Computed values

At the GGA-PBEsol level, tetragonal NbCoCuAl (P4mm, tetragonal) shows a C13 of 141.1 GPa, a C33 of 251.3 GPa, a C44 of 129.9 GPa, a direction-averaged Drude plasma frequency of 4.700 eV, a bare in-plane plasma frequency ωp,ab of 5.326 eV and a c-axis unscreened plasma energy of 3.089 eV.
At the GGA-PBEsol level, rhombohedral NaSbN2 (R-3m, rhombohedral) shows a C13 of 28.47 GPa, a C33 of 163.1 GPa, a C44 of 42.10 GPa, a Poisson's ratio νH in the Hill approximation of 0.221, a longitudinal wave speed cL in a polycrystal of 6.036 km/s and an aggregate shear-wave velocity VS of 3.613 km/s.
According to GGA-PBEsol, trigonal zinc silicon nitride (ZnSiN2) (P3m1, trigonal) has a C13 of 92.94 GPa, a C33 of 405.1 GPa, a C44 of 73.69 GPa, a Poisson's ratio νH in the Hill approximation of 0.282, a longitudinal wave speed cL in a polycrystal of 8.032 km/s and an aggregate shear-wave velocity VS of 4.428 km/s.
At the GGA-PBEsol level, rhombohedral magnesium germanium nitride (MgGeN2) (R-3m, rhombohedral) shows a C13 of 54.92 GPa, a C33 of 435.6 GPa, a C44 of 131.4 GPa, a Poisson's ratio νH in the Hill approximation of 0.194, a longitudinal wave speed cL in a polycrystal of 8.571 km/s and an aggregate shear-wave velocity VS of 5.279 km/s.
According to GGA-PBEsol, hexagonal Ru2MoNi (P-6m2, hexagonal) has a C13 of 192.5 GPa, a C33 of 495.0 GPa, a C44 of 112.8 GPa, a Poisson's ratio νH in the Hill approximation of 0.316, a longitudinal wave speed cL in a polycrystal of 6.311 km/s and an aggregate shear-wave velocity VS of 3.274 km/s.
According to GGA-PBEsol, trigonal Al3P2As (P3m1, trigonal) has a C13 of 43.71 GPa, a C33 of 157.7 GPa, a C44 of 38.36 GPa, a Poisson's ratio νH in the Hill approximation of 0.274, a HV (empirical estimate) of 6.584 GPa and a longitudinal wave speed cL in a polycrystal of 7.022 km/s.
According to GGA-PBEsol, rhombohedral AlTaC2 (R-3m, rhombohedral) has a C13 of 133.6 GPa, a C33 of 468.5 GPa, a C44 of 102.0 GPa, a direction-averaged Drude plasma frequency of 4.958 eV, a bare in-plane plasma frequency ωp,ab of 5.093 eV and a c-axis unscreened plasma energy of 4.677 eV.
According to GGA-PBEsol, trigonal ordered Sc0.5Ga0.5N (P3m1, trigonal) has a C13 of 119.2 GPa, a C33 of 193.0 GPa, a C44 of 54.44 GPa, a Poisson's ratio νH in the Hill approximation of 0.335, a longitudinal wave speed cL in a polycrystal of 7.110 km/s and an aggregate shear-wave velocity VS of 3.541 km/s.
At the GGA-PBEsol level, AlB2-type NbB2 (P6/mmm) shows a C13 of 196.2 GPa, a C33 of 461.5 GPa, a C44 of 238.9 GPa, a direction-averaged Drude plasma frequency of 8.505 eV, a bare in-plane plasma frequency ωp,ab of 8.373 eV and a c-axis unscreened plasma energy of 8.765 eV.
At the GGA-PBEsol level, rutile tin dioxide shows a C13 of 142.8 GPa, a C33 of 402.8 GPa, a C44 of 89.11 GPa and a Poisson's ratio νH in the Hill approximation of 0.300. In the lab, it shows a C13 of 155.5 GPa (single crystal), a C33 of 449.6 GPa (cassiterite (rutile structure), 298 K), a C44 of 103.1 GPa (cassiterite (rutile structure), 298 K) and a Poisson's ratio of 0.29 (298 K).
At the GGA-PBEsol level, tetragonal Cd2BeSeTe2 (I-4m2, tetragonal) shows a C13 of 42.47 GPa, a C33 of 73.95 GPa, a C44 of 26.66 GPa, a Poisson's ratio νH in the Hill approximation of 0.325, a longitudinal wave speed cL in a polycrystal of 3.704 km/s and an aggregate shear-wave velocity VS of 1.886 km/s.
At the r2SCAN meta-GGA level, trigonal HfMoN (P3m1, trigonal) shows a C13 of 150.1 GPa, a C33 of 446.6 GPa, a C44 of 103.8 GPa, a direction-averaged Drude plasma frequency of 4.600 eV, a bare in-plane plasma frequency ωp,ab of 4.482 eV and a c-axis unscreened plasma energy of 4.829 eV.
According to RPBE, bct tin (I4/mmm, tetragonal) has a C13 of 34.42 GPa, a C33 of 33.48 GPa, a C44 of 12.24 GPa, a direction-averaged Drude plasma frequency of 10.45 eV, a bare in-plane plasma frequency ωp,ab of 10.57 eV and a c-axis unscreened plasma energy of 10.23 eV.
According to GGA-PBEsol, tetragonal Ti2Ag (I4/mmm, tetragonal) has a C13 of 116.1 GPa, a C33 of 155.1 GPa, a C44 of 77.00 GPa, a Poisson's ratio νH in the Hill approximation of 0.334, a longitudinal wave speed cL in a polycrystal of 5.237 km/s and an aggregate shear-wave velocity VS of 2.613 km/s.
At the revPBE level, tetragonal ordered In0.5Sc0.5N (P-4m2, tetragonal) shows a C13 of 103.7 GPa, a C33 of 151.1 GPa, a C44 of 60.10 GPa, a Poisson's ratio νH in the Hill approximation of 0.341, a longitudinal wave speed cL in a polycrystal of 6.004 km/s and an aggregate shear-wave velocity VS of 2.946 km/s.
At the r2SCAN meta-GGA level, GaB2N2P (I-4m2) shows a C13 of 132.3 GPa, a C33 of 431.1 GPa, a C44 of 197.7 GPa, a Poisson's ratio νH in the Hill approximation of 0.188, a HV (empirical estimate) of 25.67 GPa and a longitudinal wave speed cL in a polycrystal of 10.12 km/s.
At the GGA-PBE level, Os (P63/mmc) (at 6 GPa) shows a C13 of 245.7 GPa, a C33 of 876.1 GPa, a C44 of 264.6 GPa, a Poisson's ratio νH in the Hill approximation of 0.242, a longitudinal wave speed cL in a polycrystal of 5.970 km/s and an aggregate shear-wave velocity VS of 3.483 km/s. In the lab, Os (P63/mmc) at ambient pressure shows a C13 of 217.8 GPa (single crystal, 300 K), a C33 of 819.9 GPa (single crystal, 300 K), a C44 of 270 GPa (single crystal) and a longitudinal speed of sound of 5750 m/s, or 5.75 km/s (polycrystal, 293 K). In the lab, Os (hcp, P63/mmc) at ambient pressure shows a Poisson's ratio of 0.25 (298 K, annealed) and a transverse speed of sound of 3340 m/s.
According to GGA-PBEsol, tetragonal GaAl2AsSb2 (I-4m2, tetragonal) has a C13 of 43.42 GPa, a C33 of 85.91 GPa, a C44 of 41.04 GPa, a Poisson's ratio νH in the Hill approximation of 0.265, a HV (empirical estimate) of 4.908 GPa and a longitudinal wave speed cL in a polycrystal of 4.725 km/s.
At the r2SCAN meta-GGA level, tetragonal RhAgCu2 (P4/mmm, tetragonal) shows a C13 of 157.9 GPa, a C33 of 200.9 GPa, a C44 of 99.69 GPa, a direction-averaged Drude plasma frequency of 5.877 eV, a bare in-plane plasma frequency ωp,ab of 5.992 eV and a c-axis unscreened plasma energy of 5.642 eV.
According to GGA-PBEsol, tetragonal HfTiCN (P4/mmm, tetragonal) has a C13 of 105.8 GPa, a C33 of 559.9 GPa, a C44 of 173.3 GPa, a direction-averaged Drude plasma frequency of 5.937 eV, a bare in-plane plasma frequency ωp,ab of 5.856 eV and a c-axis unscreened plasma energy of 6.098 eV.
At the GGA-PBEsol level, tetragonal HfTaC2 (P4/mmm, tetragonal) shows a C13 of 111.8 GPa, a C33 of 686.7 GPa, a C44 of 193.2 GPa, a direction-averaged Drude plasma frequency of 6.589 eV, a bare in-plane plasma frequency ωp,ab of 6.434 eV and a c-axis unscreened plasma energy of 6.887 eV.
According to GGA-PBEsol, L10 AuCu (P4/mmm, tetragonal) has a C13 of 157.9 GPa, a C33 of 190.9 GPa, a C44 of 69.22 GPa, a Poisson's ratio νH in the Hill approximation of 0.381, a longitudinal wave speed cL in a polycrystal of 3.930 km/s and an aggregate shear-wave velocity VS of 1.723 km/s.
According to GGA-PBEsol, ZrMoSi2 (R-3m) (on the lattice of ZrTaSi2) has a C13 of 108.5 GPa, a C33 of 152.2 GPa, a C44 of 88.50 GPa, a direction-averaged Drude plasma frequency of 3.597 eV, a bare in-plane plasma frequency ωp,ab of 4.075 eV and a c-axis unscreened plasma energy of 2.367 eV.
At the GGA-PBEsol level, trigonal WGeC2 (P3m1, trigonal) shows a C13 of 113.7 GPa, a C33 of 451.5 GPa, a C44 of 62.12 GPa, a direction-averaged Drude plasma frequency of 3.913 eV, a bare in-plane plasma frequency ωp,ab of 3.800 eV and a c-axis unscreened plasma energy of 4.130 eV.